Computed values

Task: estimate the r2SCAN+rVV10 result for fluorite-type SrCl2 (331) (Fm-3m).
Answer: surface energy 0.4 J/m²

Task: estimate the r2SCAN result for Zr4GeN2 (Cmcm).
Answer: shear modulus 96 GPa and Young's modulus 245 GPa

Task: estimate the r2SCAN result for Bi2MgMnO6 (P2_1/c).
Answer: volume 12 Å³ per atom

Q: What does r2SCAN give for rosiaite-type PbSb2O6 (0001)?
A: The ionization energy is 6.0 eV.

Q: What does HSE06 give for Al2Ge2O7 (C2/c)?
A: The calculated least direct gap is 5.62 eV.

Q: What does r2SCAN give for π-phase Mg3FeAl9Si5?
A: The bulk modulus is 91 GPa.

Q: What does r2SCAN+U give for rosiaite-type MnSb2O6?
A: The volume is 12 Å³ per atom.
In experiments on it, the volume is 12.16 Å³/atom (298 K, diffraction).

Q: What does r2SCAN give for YZrB4 (P6/mmm)?
A: The width of the hyperbolic range of photon energy is 0.00 eV, the chroma C* is 5, the lightness L* is 71, the redness a* is -4, the yellowness b* is -2.4 and the least plasma energy over polarisations is 4.82 eV.

Q: What does r2SCAN+U give for Mg2MoO4 (P4_122)?
A: The bulk modulus is 151 GPa.

Task: estimate the an optimally tuned hybrid (PBE-based) result for CaCd2Se2S (Cmc2_1).
Answer: tuned share of exact exchange at short range 36.6 % and spread of the Wannier function that it's tuned on 2.52 Å²

Q: What does r2SCAN, at 300 K with vibrations give for Ti3Zn2O (P4_132)?
A: The volume at 300 K with vibrations by r2SCAN is 13.30 Å³ per atom.

Q: What does isotropic Eliashberg theory in r2SCAN give for Li4SrAl (P6/mmm)?
A: The superconducting temperature by isotropic Eliashberg theory is 0.5 K.

Task: estimate the r2SCAN result for NbVInC (P6_3mc).
Answer: shear modulus 106 GPa and Young's modulus 260 GPa

Q: What does r2SCAN give for Pt3Cd2 (R32)?
A: The root-mean-square Fermi velocity is 3.95 10⁵ m/s, the plasma frequency along a is 3.54 eV, the plasma frequency along b is 3.54 eV and the plasma frequency along c is 3.72 eV.

Q: What does r2SCAN, with independent particles give for Dy6In2C (Fm-3m)?
A: The film's extinction coefficient k at 365 nm is 2.01 and the film's refractive index n at 365 nm is 2.17.

Task: estimate the r2SCAN+U result for MgMnP2O7 (C2) (remark: without scattering by spins).
Answer: lattice thermal conductivity along a at 300 K by the Boltzmann equation in r2SCAN+U 2.09 W/(m K), lattice thermal conductivity along b at 300 K by the Boltzmann equation in r2SCAN+U 1.93 W/(m K), lattice thermal conductivity along c at 300 K by the Boltzmann equation in r2SCAN+U 2.44 W/(m K), lattice thermal conductivity in its best direction at 300 K by the Boltzmann equation in r2SCAN+U 2.49 W/(m K) and mean lattice thermal conductivity with one isotope of each element at 300 K by the Boltzmann equation in r2SCAN+U 2.18 W/(m K)